| Compound | Space group | Case | Theory | Atomic volume [Å³/atom] | measured |
|---|---|---|---|---|---|
| SrLiSb | P4/nmm, tetragonal | - | LDA | 26.0 | SrLiSb (Pnma): volume 27.29 Å³/atom (diffraction) |
| HfZr4 | I4/m | - | PET-OMat-S (machine-learned potential) | 23.1 | - |
| Ta₃HfC₂As₂ | P3m1, trigonal | - | r²SCAN | 14.5 | - |
| Nb3CoAl3Si2 | P-62m | - | LDA | 14.2 | - |
| C49 ZrSi₂ | - | uniaxially strained by +3% along [100] | HSE06 | 16.7 | unstrained ZrSi2 (Cmcm): volume 16.71 Å³/atom (diffraction) |
| TaAgCu4 | F-43m | - | r2SCAN+SOC | 13.2 | - |
| In₄Ba₃O₉ | R3, rhombohedral | - | r²SCAN | 15.4 | - |
| LiBeP | R-3m | - | r2SCAN+D3(BJ) | 13.1 | LiBeP (P4/nmm): volume 13.15 Å³/atom (diffraction) |